Computed values

crystal	symmetry	case	method	remark	result	experimental value
SiS2	#154	at 3 gigapascals	r2SCAN	-	lattice parameter along the a axis 5.599 Å; c-axis lattice parameter 6.708 Å; mass per unit volume 2.522 g/cm3; average nearest-neighbor distance 2.127 Å; distance from sulfur to the closest atom in its first coordination shell 2.127 Å; largest S–ligand distance in the first coordination shell 2.130 Å	SiS2 (orthorhombic, Ibam) at ambient pressure: density 2.02 g/cm³
BaTeI	Immm	-	GLLB-SC	doubtful	hole conductivity effective mass (directional harmonic mean) 1.414 m_0	-
BaCaAuAs	#216	-	PBEsol+D3	-	electron band mass 0.11 m_0	-
Al2O3	#194	-	r2SCAN+D3(BJ)	-	cell volume per atom 9.0 Å^3/atom	Al2O3 (R-3c): volume 8.50 Å³/atom (diffraction)